Calculated properties

When tricalcium tungstate (Ca3WO6) (space group P2_1/c) (+2.4% strain applied along the [100] axis) is calculated with r2SCAN meta-GGA, the computed band gap is 3.55 eV. Experiment gives unstrained Ca3WO6 (P21/c) a band gap of 3.6 eV (powder, diffuse reflectance).
We ran LDA (VWN) on Ag1 Cu2 Ga1 S4 (space group Pmn2_1) and found that its DOS within ~0.4 eV of EF is 0.659 states/eV per atom.
We ran HSE06 hybrid DFT on NbTiMoO6 (space group P3m1) and found that its DOS within ~0.2 eV of EF is 0.212 states/eV per atom, its spin polarisation near the Fermi level is -33.13 % and its highest spin moment of any atom is 0.435 μ_B.
When SnTiH6 (space group Fm-3m) is calculated with optB86b-vdW, the formation enthalpy is 0.38 eV atom⁻¹.
We ran GFN1-xTB (tight binding) on Ir7 Pt1 (space group Fmm2) (+3% strain applied along the [001] axis) and found that its strain-induced change in total energy is 9.959 meV per atom and its uniaxial stress (tension positive) is 5.759 GPa.
We ran vdW-DF-cx on silver(I) dicyanamide (AgC2N3) (space group Cmcm) (+1% strain applied along the [001] axis) and found that its computed band gap is 2.87 eV.
When Al3InS4F4 (space group P3m1) is calculated with r2SCAN+D3(BJ), the single-crystal elastic constant C13 is 26.42 GPa, the single-crystal elastic constant C33 is 29.59 GPa, the single-crystal elastic constant C44 is 12.88 GPa and the Voigt-Reuss-Hill Poisson ratio ν_VRH is 0.299.
When La1 Mn2 N1 Si2 (space group Cmmm) (+0.5% strain applied along the [100] axis) is calculated with r2SCAN meta-GGA, the magnetic moment is 0.00 Bohr magnetons per atom.
When Co1 Pd2 (space group I4/mmm) is calculated with mBEEF, the computed band gap is 0.00 eV.
When Co3Cu3Sb2 (space group Amm2) is calculated with vdW-DF2 (remark: doubtful: it includes the strain energy of another functional's geometry), the formation enthalpy is 0.53 eV atom⁻¹.
When Ni5Al (space group Pmmn) is calculated with EAM (force field), the lowest Γ-point phonon frequency excluding acoustic modes (imaginary reported as negative) is 87.67 cm⁻¹.
When Cu1 Ni1 Pd2 Sn4 (space group C2/m) (-2.4% strain applied along the [001] axis) is calculated with r2SCAN meta-GGA, the V/N is 18.8 A^3/atom.